Computed values

tetragonal CaSc₂ZrO₆ [I4̄2m], pressure: 5 GPa / PET-OMAD-S (machine-learned potential) / volume: 11.6 Å³ per atom
SiGe5N8 [Pm], +1.5% uniaxial strain along [001] / PET-OMAD-S (machine-learned potential) / volume: 12.1 Å³ per atom
InSb3Se6 [R3m] / PBE+D3(BJ) / volume: 25.9 Å³ per atom
orthorhombic AlBN₂ [Pmc2₁], +1% [100] uniaxial strain / r²SCAN / volume: 8.1 Å³ per atom
hessite (Ag₂Te), under biaxial strain of +1.5% in the (001) plane / PBE / volume: 23.8 Å³ per atom [observed: unstrained Ag2Te (P21/c): volume = 22.58 Å³/atom (295 K, diffraction)]
tetragonal NiCu₂Zn [P4/mmm], +1.6% [110] uniaxial strain / LDA / volume: 11.1 Å³ per atom [observed: unstrained NiCu2Zn (P4/mmm): volume = 12.01 Å³/atom (diffraction)]
cubic perovskite BaTiO₃, under biaxial strain of +1.5% in the (110) plane / PET-OMat-S (machine-learned potential) / volume: 13.4 Å³ per atom [observed: unstrained BaTiO3 (Pm-3m): volume = 13.61 Å³/atom (diffraction)]
orthorhombic TaAl₃ [Imm2] / BLYP / volume: 17.2 Å³ per atom [observed: TaAl3 (I4/mmm): volume = 15.75 Å³/atom (293 K, diffraction)]
trigonal GaAlAs₂ [P3m1] / LDA / volume: 22.4 Å³ per atom
orthorhombic HfZrO₄ [Cmmm] / SevenNet-0 (machine-learned potential) / volume: 13.0 Å³ per atom
In5PAs4 [Cm] / SevenNet-l3i5 (machine-learned potential) / volume: 29.0 Å³ per atom
quartz (SiO₂) [P3₂21], under biaxial strain of +2% in the (0001) plane / PET-OMat-S+D3(BJ) (machine-learned potential) / volume: 13.1 Å³ per atom [observed: unstrained SiO2 (P3121): volume = 12.58 Å³/atom (diffraction)]
orthorhombic TiCoPtCu [Pmmm] / PBE / volume: 13.2 Å³ per atom
orthorhombic PtAuRuAl [Pmmm], pressure: 9 GPa / PBEsol / volume: 14.1 Å³ per atom
InAlSb2 [P-4m2], -1.5% biaxial strain in the (001) plane / MACE-MPA-0 (machine-learned potential) / volume: 32.4 Å³ per atom
wurtzite GaN [P6₃mc] / LAK / volume: 11.8 Å³ per atom [observed: volume = 11.52 Å³/atom (diffraction)]